Simulation summary

PBE predicts that the (100) surface of Fe3PtNi2 in Cmmm (3.7 Å film) has a mean nearest-neighbour (NN) spacing of 2.444 angstrom, a slab thickness d between the centres of the outermost atoms of 2.166 angstrom and a shortest interatomic distance d$_{min}$ of 2.393 angstrom.
PBEsol predicts that MgZnO$_2$ in P3m1 has a G$_{Hill}$ of 42.82 GPa, a Hill-averaged Young's modulus of 115.8 GPa, a c$_{11}$ of 198.2 GPa, a c$_{12}$ of 112.5 GPa, a c$_{13}$ of 98.61 GPa and a c$_{33}$ of 169.4 GPa.
PW91 predicts that K4Ag2AsP in Amm2 has a hole effective mass (harmonic mean over directions) of 1.784 m₀.
PBE predicts that Si$_2$CGe(100) surface in Pmn2$_1$ (10.0 Å film) has a surface energy per unit area of 0.45 J/m2.
r2SCAN predicts that TiCoSi(100) surface in Pnma (12.1 Å film) has a theoretical band gap of 0.00 eV.
PBE+D3(BJ) gives an I substitutional on Te (site 1 of 2) in trigonal SSeSn2Te2 in P3m1 (on 1 of 8 sublattice sites) an a of 3.944 angstrom, a length of lattice vector c of 12.32 angstrom, a ⟨d⟩ from the doped site to its 3 NNs of 3.103 angstrom and a change in cell volume per atom of 1.298 %.
vdW-DF2 gives a 2D sheet of epsilon-InSe in P-6m2 (2 layers) an effective mass of electrons of 0.15 m₀.
PBE gives the (110) face of diamond (C) (16.4 Å film, hydrogen-capped) a surface energy referenced to the bulk and molecular H$_2$ of -0.807 J/m2.
r2SCAN predicts that a germanium atom occupying an antimony lattice site in Na$_3$SbO$_4$ in P-43n (1 in 4) has a net spin magnetisation per cell of 1 Bohr magnetons and a largest on-site spin moment of 0.196 Bohr magnetons.
HSE06 gives WMoS$_3$Se in Cm a theoretical smallest valence-to-conduction band gap at the same k-point of 2.114 eV.
r²SCAN+rVV10 predicts that Fe$_2$O$_3$(0001) surface in R-3c (6.6 Å film) has a magnetic moment per atom of 1.26 μB/atom.
PBE predicts that a neutral oxygen vacancy (site 1 of 6) in CdZn$_5$O$_6$ in P3m1 (36-atom cell) has an average outward movement of the atoms coordinating the defect site of -0.166 angstrom and a maximum host-atom displacement of 0.453 angstrom.
r²SCAN+D3(BJ) predicts that the (110) surface of rock-salt TaC in Fm-3m (4.7 Å film) has an electron work function of 4.14 eV. As measured, TaC (Fm-3m) has a work function of 4.38 eV.
LAK gives a neutral carbon interstitial in AgPb in Pm-3m (32-atom cell, Ag-rich) (remark: doubtful: it includes the strain energy of another functional's geometry) an energy of formation of 4.44 eV.
rSCAN predicts that Cs$_2$NaScF$_6$(110) surface in Fm-3m (9.1 Å film) (remark: doubtful: it includes the strain energy of another functional's geometry) has a surface energy per unit area of 0.43 J/m2.
SevenNet-l3i5 (machine-learned potential) gives MgZnCd$_3$O$_5$ in Cm an excess enthalpy over a mechanical mixture of Cm MgZn$_4$O$_5$ and Cm MgCd$_4$O$_5$ of 10.10 meV/atom.
revPBE predicts that PtIrSi$_2$(100) surface in Pmn2$_1$ (7.1 Å film) has a N(E) within ~0.4 eV of E$_F$ of 0.435 states/eV per atom.
HSE06 gives a sulfur atom occupying a chlorine lattice site in Cs$_2$ReCl$_6$ in Fm-3m (1 in 24) (remark: doubtful) a theoretical maximum gap around the Fermi energy of 1.210 eV.
r2SCAN predicts that CuSn$_3$O$_4$ in P4mm has a N(E) within ~0.4 eV of E$_F$ of 0.192 states/eV per atom.
MACE-MPA-0 (machine-learned potential) gives BiSbRuFeO$_6$ in R3 a G$_{Hill}$ of 25.97 GPa, a Hill-averaged Young's modulus of 70.75 GPa, a c$_{11}$ of 147.0 GPa, a c$_{12}$ of 108.0 GPa, a c$_{13}$ of 45.59 GPa and a c$_{33}$ of 111.6 GPa.
LDA predicts that MnSeO$_3$(100) surface in Pnma (6.0 Å film) (remark: not the ground state) has a largest on-site spin moment of 4.785 Bohr magnetons.
rev-vdW-DF2 gives a 2D sheet of InGaS$_2$ in P-3m1 (3 layers) (remark: doubtful) an electron affinity (EA) of 4.81 eV.
SevenNet-0 (machine-learned potential) predicts that the (11-20) surface of wurtzite BeTe in P63mc (16.0 Å film) has a surface energy per unit area of 0.39 J/m2.
PBE predicts that In$_2$AlSb$_2$As(11-20) surface in P3m1 (8.9 Å film) (remark: doubtful: it includes the strain energy of another functional's geometry) has a surface energy per unit area of 0.43 J/m2.